r2SCAN+rVV10 run on SnBiSbS4 [R3m, No. 160], same cell size and shape as SnBiSbSe4 (remark: doubtful) finished: average DOS within approximately ±0.2 eV of the Fermi level = 0.100 states/eV per atom
PET-OMAD-S (machine-learned potential) run on HfSiC2 [R3m, No. 160] finished: Hill shear modulus = 54.58 GPa, E_VRH = 147.5 GPa, elastic constant C11 = 285.1 GPa, elastic constant C12 = 94.35 GPa, elastic constant C13 = 100.4 GPa, elastic constant C33 = 334.7 GPa
GGA-PBE run on MnAl2B6 [R-3m, No. 166] finished: volumetric mass density = 3.960 g cm⁻³, mean NN distance = 1.913 angstrom, lattice constant a = 5.141 angstrom, c-axis lattice parameter = 9.551 angstrom, mean bond length between the Mn site and its 12 nearest neighbours = 2.337 angstrom
GGA-PBEsol run on TaWCo6 [P-6m2, No. 187] finished: calculated energy band gap = 0.0 eV
GW (G0W0 from LDA) run on cubic PbTiO3 [Pm-3m] finished: calculated minimum direct band gap = 2.818 eV
DFT-LDA run on rock-salt BaS [Fm-3m] finished: average volume per atom = 31 Å^3/atom; vs measured: volume = 32.58 Å³/atom (diffraction)
MACE-MPA-0 (machine-learned potential) run on TaNbAsP [Pmm2, No. 25], +1.5% biaxial strain parallel to (001) finished: strain energy Es = 8.674 meV per atom, half-trace of the in-plane stress tensor (compression negative) = 5.467 GPa
r²SCAN run on FePdAgIn [F-43m, No. 216] finished: average volume per atom = 16 Å^3/atom
GGA-PBEsol run on chalcopyrite CuBS2, -1.2% biaxial strain parallel to (001) finished: average volume per atom = 14 Å^3/atom
GGA-PBE run on YScGa4N6 [Cm, No. 8] finished: lattice constant a = 5.860 angstrom, b = 10.18 angstrom, c-axis lattice parameter = 5.272 angstrom, volumetric mass density = 5.248 g cm⁻³, mean NN distance = 2.004 angstrom, conventional unit cell angle β = 90.14 deg
rev-vdW-DF2 run on SbBN2 [P-62m, No. 189] finished: formation energy = 0.3 eV atom⁻¹
GGA-PBEsol run on In2GeSiO7 [Cm, No. 8], +2.4% biaxial strain parallel to (001) finished: average volume per atom = 13 Å^3/atom
PET-OMat-S (machine-learned potential) run on BiNbSe4 [Cm, No. 8] finished: Hill shear modulus = 5.89 GPa, E_VRH = 15.53 GPa, polycrystalline Poisson's ratio ν (Hill average) = 0.319, vL (polycrystal) = 1.937 km s⁻¹, transverse elastic wave velocity in the polycrystal = 0.999 km s⁻¹, Debye temperature ΘD from the average sound velocity = 108.4 K
r²SCAN run on InGaAl2P4 [Cm] finished: calculated minimum direct band gap = 2.016 eV
r²SCAN run on ordered Hf0.5Ti0.5N [Pmmn, No. 59] (remark: without LO-TO splitting) finished: highest-frequency Γ mode without LO–TO splitting = 683 cm⁻¹
HSE run on TiVO4 [Pmn21] finished: max. atomic spin moment ms = 0.818 μ_B